{"formula": "CdSiSeTe2", "sg": "#160", "case": "-3.6% (0001) biaxial strain", "xc": "LDA", "theoretical band gap [eV]": 0.0}
{"formula": "SnGeSi", "sg": "#156", "xc": "PBEsol", "volume [Å³/atom]": 25}
{"formula": "Ge2Si", "sg": "Imm2", "case": "at 8 GPa", "xc": "PBEsol", "theoretical smallest direct gap [eV]": 0.855}
{"formula": "GaAl3O6", "sg": "#146", "case": "+1% (0001) biaxial strain", "xc": "PBEsol", "hole mass (harmonic mean over directions) [m_e]": 2.048, "energy relative to the unstrained cell [meV/atom]": 2.708, "mean in-plane stress, positive in tension [GPa]": 5.218}
{"formula": "ReSSe", "sg": "#186", "xc": "r²SCAN+rVV10", "density of states within about 0.2 eV of the Fermi level [states/eV per atom]": 0.697}
{"formula": "Al2PAs", "sg": "#115", "case": "+2.4% biaxial (001) strain at constant perpendicular cell length", "xc": "HSE06@PBE", "theoretical smallest direct gap [eV]": 2.115}
{"formula": "ZrTi3O8", "sg": "C222", "case": "-1.5% uniaxial strain along [001]", "xc": "LDA", "mean electron effective mass [m_e]": 0.61}
{"formula": "CuSnS2", "sg": "#99", "xc": "LDA", "theoretical band gap [eV]": 0.0}
{"formula": "Nb2HfPb3O9", "sg": "#65", "case": "-2.4% (001) biaxial strain", "xc": "PBE", "remark": "doubtful", "energy relative to the unstrained cell [meV/atom]": 18.16}
{"formula": "PtAgSnSb", "sg": "Pmn21", "xc": "PBE", "formation energy [eV/atom]": -0.2}
{"formula": "GaInP2", "sg": "#31", "case": "uniaxial ε_[100] = +2%, ε⊥ = 0", "xc": "HSE06@PBE", "theoretical band gap [eV]": 1.7, "measured": "unstrained GaInP2 (alloy, F-43m): band gap = 1.9 eV (295 K)"}
{"formula": "Al8MoTi3", "sg": "#44", "case": "-2% strain applied along the [100] axis", "xc": "PBEsol", "density of states within about 0.4 eV of the Fermi level [states/eV per atom]": 0.554, "energy relative to the unstrained cell [meV/atom]": 2.176, "uniaxial stress, positive in tension [GPa]": -2.346}